1. Cu₅NbO₄ [Immm]: r2SCAN volume 12 Å³/atom
2. Sc₂TiAl [Cmcm]: r2SCAN volume 20 Å³/atom
3. In₂Sn₂O₅ [P4̄m2]: r2SCAN+rVV10 volume 15 Å³/atom
4. Ni₅B₃ [P4/ncc]: r2SCAN volume 9 Å³/atom
5. Co₂Al₂S₅ [Pc]: r2SCAN+rVV10 volume 19 Å³/atom
6. MnZrSe₃ [P2₁/m]: r2SCAN+rVV10 volume 23 Å³/atom
7. K3TmSb2 [Ibam]: r2SCAN volume 42 Å³/atom
8. ZnGaAlO₄ [Imma]: r2SCAN volume 10 Å³/atom
9. Ti₄Cu₉Zn₃ [Pm3̄m]: r2SCAN volume 13 Å³/atom
10. La₂₁Mn₈Sn₇C₁₂ [Fm3̄m]: r2SCAN volume 24 Å³/atom; vs measured: volume = 24.45 Å³/atom (295 K, diffraction)
11. MnCo5Al6 [Cmmm]: r2SCAN volume 12 Å³/atom
12. Rb₃TlI₄ [R3̄m]: r2SCAN+rVV10 volume 47 Å³/atom
13. Ba₈Sc₂Cr₄Hf₅Ge₂V₂O₂₀ [P4/mmm]: r2SCAN volume 16 Å³/atom
14. Mg3O2 [P-3m1]: r2SCAN volume 12 Å³/atom
15. Ba₇H₁₂ [P6̄]: r2SCAN volume 20 Å³/atom
16. ErHfZnSi2 [Pmmn]: r2SCAN volume 18 Å³/atom
17. Nb₂VO₅ [Cc]: r2SCAN+U volume 12 Å³/atom
18. rock-salt VC [Fm-3m], no spin: r2SCAN volume 9 Å³/atom; vs measured: VC (Fm-3m): volume = 9.14 Å³/atom (diffraction)
19. La₂Mn₂Ge₂N [C2/m]: r2SCAN volume 20 Å³/atom
20. Ag₂TaSbO₆ [Imma]: r2SCAN+rVV10 volume 14 Å³/atom
21. Mn₈Co₁₆Si₇As [Fm3̄m]: r2SCAN volume 11 Å³/atom
22. PbZr₃O₂ [C2/m]: r2SCAN volume 17 Å³/atom
23. ReMn₂₂B₆ [Cm]: r2SCAN volume 11 Å³/atom
24. Ca₂SnSiTe₆ [Pnma]: r2SCAN volume 38 Å³/atom